Calculated properties

Formula & Space group & System & Method & Bulk modulus [GPa] & measured \\
\hline
cubic BAs & F-43m & at 12 GPa & GGA-PBE & 179 & BAs (zinc blende, F-43m) at ambient pressure: bulk modulus = 148 GPa \\
CaAl2Se4 & I-4 & - & PET-OMAD-S+D3(BJ) (machine-learned potential) & 36 & - \\
CuAu-ordered GaAlN2 & - & - & GGA-PBEsol & 195 & - \\
GaBNP & P3m1 & +3% (0001) biaxial strain & GGA-PBEsol & 134 & - \\